DFT results

Task: estimate the r2SCAN+rVV10 result for δ3-MoN.
Answer: magnetization M 0.00 μB per atom

Task: estimate the DFT-HSE06 result for TiO2-II in Pbcn.
Answer: calculated band gap Eg 4.20 eV
In the lab, TiO2 (Pbcn) shows a band gap of 3.18 eV (powder, nanostructure, valence-loss EELS and UV-VIS diffuse reflectance).

Q: What does DFT-r2SCAN give for CaCuSi in P63/mmc?
A: The D(EF) is 0.808 per eV per atom.

Task: estimate the r2SCAN+rVV10 result for Li5 O6 Tc1 in C2/m, #12.
Answer: ΔEf -2.02 eV/atom